As measured, AgNbO3 (Pbcm) has a volume of 12.15 Å³/atom (292 K, diffraction). With r2SCAN, we obtain for silver niobate [R3c, rhombohedral] a volume of 12.3 Å³ per atom.
Calculations on Ca₃Sn₄Te₈ [C2/m, monoclinic] with r²SCAN+rVV10 yield a volume of 33.1 Å³ per atom.
With r2SCAN, we obtain for Li₄Hg₃Bi [I4/mmm, tetragonal] a volume of 19.8 Å³ per atom.
Calculations on RbMn₂Cl₅ [Cmcm, orthorhombic] with r²SCAN+U+rVV10 yield a volume of 24.7 Å³ per atom.